Calculated properties

polar orthorhombic (Pca21) HfO2 with Zr on 75% of the cation sites, with the dopants filling adjacent cation planes in turn, normal to the polar phase's a axis, stress-free, Zr24Hf8O64 cell by DFT-LDA => lattice parameter a 5.206 Å, unit-cell parameter b 5.006 Å, unit-cell edge c 5.022 Å
AuCu3-type LuPd3 by r2SCAN meta-GGA => lattice parameter a 4.049 Å; vs experimental value: a = 4.036 Å (diffraction)